First-principles data

With PBE, we obtain for tetragonal MgZnO2 in P-4m2, #115 an ε(0) of 8.

Calculations on trigonal InGa3S4 in P3m1, #156 (at the lattice parameters of InGa3Se4) with HSE06@PBE yield a theoretical VBM–CBM gap of 1.4 eV.

Calculations on α-LiH2N in I-4, #82 with optB88-vdW yield a CBM effective mass of 0.58 mₑ.

Calculations on SnSi7 in R3m (-2% biaxial strain in the (0001) plane) with GFN1-xTB (tight binding) yield a theoretical VBM–CBM gap of 0.0 eV.

With MACE-MPA-0 (machine-learned potential), we obtain for GeSiO4 in P321 (P321 order with 62% unlike pairs) a volume of 17 A^3/atom.

In the lab, unstrained Ag2GeO3 (phase not stated) shows a band gap of 1.8 eV. Calculations on Ag2GeO3 in Cmc21 (on the lattice of Na2GeO3) with PBE+D3(BJ) yield a theoretical VBM–CBM gap of 0.0 eV.

With r2SCAN, we obtain for trigonal GeSiC2 in P3m1, #156 a lattice parameter a of 3.149 Å, a lattice parameter c of 16.25 Å, a mass per unit volume of 4.450 g/cm3 and an average nearest-neighbor distance of 1.882 Å.

Measurements on YPO4 (I41/amd) find an optical gap of 8.55 eV (powder, 7 K, exciton peak in VUV luminescence excitation spectrum). With PBEsol, we obtain for hexagonal YPO4 in P6222 a theoretical direct gap Eg,dir of 5.540 eV.

Calculations on rhombohedral InTaO2 in R-3m, #166 (P = 5 GPa) with PBEsol yield a volume of 14 A^3/atom.

With PBE, we obtain for trigonal SiGe3 in P3m1, #156 ((0001) in-plane biaxial strain of -1.5%) a volume of 22 A^3/atom.

With revPBE, we obtain for RuB2 in Pmmn (-2.4% uniaxial strain along [100], other dimensions held) an average DOS within approximately ±0.2 eV of the Fermi level of 0.196 states/eV per atom.

With r2SCAN, we obtain for monoclinic RuCoPd2Si8 in P2/m, #10 (remark: doubtful: it includes the strain energy of another functional's geometry) a formation enthalpy of -0.3 eV atom⁻¹.

With Stillinger-Weber (force field), we obtain for monoclinic Cd4SSeTe2 in Pm, #6 ((001) in-plane biaxial strain of +3%) (remark: without LO-TO splitting) a highest optical phonon frequency at Γ of 332 1/cm.

Calculations on cubic Pb2AsTaO6 in Fm-3m, #225 with PBE yield a volume of 14 A^3/atom.

Calculations on hexagonal TaNbS4 in P-6m2, #187 with rVV10 yield a C33 of 51.30 GPa and a C44 of 13.56 GPa.

With r2SCAN, we obtain for WMoN2 in P3m1 (remark: doubtful) a mean magnitude of the group velocity on the Fermi surface of 3.654 10⁵ m/s.

With PBE, we obtain for a free-standing 2D crystal of Hf2Zr2Se3S5 (biaxial strain ε∥ = +1.5%) an EA of 5.2 eV.

Calculations on tetragonal Gd2CuO4 in I4/mmm, #139 (-1.5% uniaxial strain parallel to [001]) with PBEsol (remark: doubtful) yield an average DOS within approximately ±0.2 eV of the Fermi level of 0.119 states/eV per atom and a spin polarization near EF of 13.39 %.

With HSE06@PBE, we obtain for NaGaO2 in Pna21 a theoretical direct gap Eg,dir of 4.636 eV.

With PET-OMat-S (machine-learned potential), we obtain for a free-standing 2D crystal of HfSSe a formation enthalpy of -1.5 eV atom⁻¹.

Calculations on orthorhombic Ag2S in Cmcm, #63 ((001) in-plane biaxial strain of -0.5%) with PBEsol yield a lowest zone-centre optic mode frequency (negative when imaginary) of 29.55 1/cm.

With PBEsol, we obtain for orthorhombic TaVO5 in Cmmm, #65 (P = 6 GPa) an average DOS within approximately ±0.4 eV of the Fermi level of 0.126 states/eV per atom.

Calculations on monoclinic LaZrAl8 in C2/m, #12 with r2SCAN yield a mass per unit volume of 3.778 g/cm3, an average nearest-neighbor distance of 2.668 Å, a lattice parameter a of 12.06 Å, a length of lattice vector b of 4.462 Å, a lattice parameter c of 7.782 Å and a conventional unit-cell parameter β of 110.6 degrees.

With PBEsol, we obtain for Al2PAs in R3m (-0.5% uniaxial strain along [0001]) a lattice parameter a of 3.944 Å, a lattice parameter c of 19.20 Å, a mass per unit volume of 3.078 g/cm3, an average nearest-neighbor distance of 2.388 Å, a minimum distance from Al to its nearest neighbors of 2.363 Å and a longest Al–X distance (X = first-shell neighbor) of 2.449 Å.

Calculations on rhombohedral InGaAs2 in R-3m, #166 ((0001) in-plane biaxial strain of -1.6%) with PET-OMat-S (machine-learned potential) yield a strain-induced change in total energy of 1.892 meV/atom and an average of the two in-plane principal stresses (tension taken as positive) of -0.862 GPa.

Calculations on Fe6CoPt in P4/mmm with r2SCAN yield an average DOS within approximately ±0.2 eV of the Fermi level of 0.410 states/eV per atom, a spin polarization near EF of -36.99 % and a maximum local spin moment of 2.940 μB.

With r2SCAN, we obtain for rhombohedral RbZn2BO3Cl2 in R32, #155 a theoretical direct gap Eg,dir of 4.766 eV.

With PBE, we obtain for cubic AgPb in Pm-3m, #221 an average DOS within approximately ±0.2 eV of the Fermi level of 0.368 states/eV per atom, a mean magnitude of the group velocity on the Fermi surface of 10.87 10⁵ m/s, a shear modulus (VRH average) of 6.67 GPa, an isotropic Young's modulus in the Voigt–Reuss–Hill (VRH) scheme of 19.23 GPa, a C11 of 57.00 GPa and a C12 of 52.00 GPa.

With LDA, we obtain for tetragonal KCo2SbAs in I4mm, #107 (-2.25% uniaxial strain parallel to [001]) a volume of 19 A^3/atom.

Calculations on orthorhombic ZrTiSiGe in Pmmm, #47 (+2% uniaxial strain parallel to [001]) with r2SCAN yield an average DOS within approximately ±0.2 eV of the Fermi level of 0.426 states/eV per atom and a mean magnitude of the group velocity on the Fermi surface of 4.007 10⁵ m/s.

Calculations on monoclinic K6Si2O7 in P21/c, #14 (+0.8% uniaxial strain parallel to [010]) with r2SCAN yield a strain-induced change in total energy of 0.210 meV/atom and a σ (uniaxial, tension positive) of 0.495 GPa.

With vdW-DF-cx, we obtain for tetragonal HfZrO4 in P-4m2, #115 (remark: doubtful) a hole effective mass mh* harmonically averaged over directions of 1.587 mₑ.